Computed values

3C-silicon carbide [F-43m]
functional: WC
volume per atom: 10.4 Å³/atom
experiment: volume = 10.35 Å³/atom (diffraction)

ordered MoSe0.5Te1.5 [P3m1], (0001) biaxial strain, ε = -1.5%
functional: CHGNet 0.3.0+D3(BJ) (machine-learned potential)
strain energy Es: 5.150 meV per atom
average in-plane normal stress (+ tensile, − compressive): -2.321 GPa

GeSb2SeTe3, 2D sheet
functional: PBEsol
unit cell dimension a: 4.137 Å
mean NN distance: 2.895 Å
thickness d from the bottommost to the topmost atom: 10.65 Å

CuLi2Sb [Fm-3m]
functional: MACE-MPA-0 (machine-learned potential)
volume per atom: 16.0 Å³/atom